Calculated properties

Experiment gives unstrained Bi2WO6 (Pca21) a volume of 13.55 Å³/atom (diffraction). According to r²SCAN, Bi₂WO₆ (space group Aea2) (uniaxial strain ∥ [010]: -1.5%) has a mean atomic volume of 14 Å³/atom.

According to PBEsol, AuPt (space group P6̄m2) has a mean atomic volume of 20 Å³/atom.

According to PBEsol, B₄N₂AsP (space group Pm) has a mean atomic volume of 9 Å³/atom.

According to PBEsol, Ba2Bi2O2S3 (space group C2/m) (-1.5% biaxial strain in the (100) plane) has a mean atomic volume of 24 Å³/atom.

According to PBEsol, Li2ScRhO4 (space group P2/m) has a mean atomic volume of 9 Å³/atom.

At the r²SCAN level, LiGeN (space group P6₃mc) shows a mean atomic volume of 12 Å³/atom.

According to r²SCAN, ordered MgSe₀.₆Te₀.₄ (space group R3m) has a mean atomic volume of 29 Å³/atom.

According to HSE06, CaAlF₆ (space group Fm3̄m) (uniaxial strain ∥ [111]: -0.75%) has a mean atomic volume of 17 Å³/atom.